DFT results

With SevenNet-l3i5 (machine-learned potential), we obtain for Ga3AlP4 (gallium aluminum phosphide) in Amm2 (under 6 GPa) a V/N of 19 A^3/atom.

Calculations on ScGaMgO4 (scandium gallium magnesium oxide) in R3m with PBE yield a V/N of 12 A^3/atom.

Calculations on ZnSnO2 (zinc tin oxide) in P4mm with vdW-DF-cx yield a V/N of 16 A^3/atom.

With PBEsol, we obtain for W2NiCuAl4 intermetallic in P4/mmm (under biaxial strain of +0.8% in the (001) plane) a V/N of 14 A^3/atom.

With LDA, we obtain for ZrTi2Cd2Sn2 intermetallic in Fmmm a V/N of 19 A^3/atom.

Calculations on Ti5C2N3 in I4/mmm (under biaxial strain of -0.5% in the (110) plane) with PBE yield a V/N of 10 A^3/atom.

Calculations on CeNi4Si (cerium nickel silicide) in Cmmm (under biaxial strain of -0.75% in the (001) plane) with PBE yield a V/N of 14 A^3/atom.

With rev-vdW-DF2, we obtain for Sn3SeO6 in P-1 (under biaxial strain of -0.8% in the (001) plane) a V/N of 16 A^3/atom.

Calculations on Si5Ge3 in P-43m (under biaxial strain of -1.2% in the (111) plane) with MACE-MPA-0 (machine-learned potential) yield a V/N of 21 A^3/atom.

Calculations on FePtSe2 (iron platinum selenide) in P-3m1 with PBE yield a V/N of 18 A^3/atom.

Experiment gives Tl (P63/mmc) a volume of 28.57 Å³/atom (297 K, diffraction). Calculations on Tl in P63/mmc with r²SCAN (remark: doubtful: the k-mesh, or the interpolation on it, may be too coarse) yield a V/N of 30 A^3/atom.

As measured, Si (Ia-3) has a volume of 18.26 Å³/atom (diffraction). With GFN1-xTB (tight binding), we obtain for BC8 Si a V/N of 20 A^3/atom.

With PET-OMat-S (machine-learned potential), we obtain for IrCo2Ni intermetallic in P4/mmm (remark: not the ground state) a V/N of 12 A^3/atom.

With PBEsol, we obtain for Sr2ZrTiO6 (strontium zirconium titanium oxide) in I4/m a V/N of 13 A^3/atom.

With MACE-MPA-0 (machine-learned potential), we obtain for GeSi5N8 in I-4 (under 8 GPa) a V/N of 10 A^3/atom.

Calculations on CoPd intermetallic in P3m1 (-1.2% strain applied along the [0001] axis) with PET-OMat-S (machine-learned potential) yield a V/N of 13 A^3/atom.

Calculations on Hf2ZrBC2 in P3m1 (+1% uniaxial strain along [0001]) with PBE yield a V/N of 13 A^3/atom.

With PBE, we obtain for Ga2AlP3 in I-4m2 (+1.5% biaxial strain in the (001) plane) a V/N of 22 A^3/atom.

With PBEsol, we obtain for NiCuAl3 in P3m1 a V/N of 14 A^3/atom.

Calculations on Si2GeP4 in P21/m with PBEsol yield a V/N of 22 A^3/atom.

Calculations on Sn4Si3C in Pm with LDA yield a V/N of 21 A^3/atom.

With PBE, we obtain for TiSi (titanium silicide) in Cmmm a V/N of 15 A^3/atom.

With LDA, we obtain for MgAl intermetallic in R-3m a V/N of 19 A^3/atom.

With rev-vdW-DF2, we obtain for WMoSeSTe2 in P3m1 (+1.6% strain applied along the [11-20] axis) a V/N of 22 A^3/atom.

With vdW-DF-C09, we obtain for In3GaAs3Sb in Pm a V/N of 29 A^3/atom.

Experiment gives CdMg (Pmma) a volume of 21.31 Å³/atom (diffraction). With PET-OMat-S (machine-learned potential), we obtain for CdMg intermetallic in P-6m2 a V/N of 22 A^3/atom.

With SCAN, we obtain for Bi2PbSnO6 in Pmm2 a V/N of 17 A^3/atom.

With PET-OMat-S (machine-learned potential), we obtain for Fe7Ni intermetallic in C2/m (under biaxial strain of +1% in the (001) plane) a V/N of 12 A^3/atom.

In experiments on unstrained HfO2 (P21/c), the volume is 11.53 Å³/atom (diffraction). With PBE, we obtain for HfO2 in P42/nmc (-1% biaxial strain in the (001) plane) a V/N of 11 A^3/atom.

With PBE+D3(BJ), we obtain for InVP2I2 in P-6m2 (+1% biaxial strain in the (0001) plane) a V/N of 26 A^3/atom.

Calculations on MgScAlO4 in R3m (+1% biaxial strain in the (0001) plane) with PBEsol yield a V/N of 11 A^3/atom.

With PBEsol, we obtain for Cr2SeTe in Amm2 (under biaxial strain of -1.5% in the (100) plane) a V/N of 19 A^3/atom.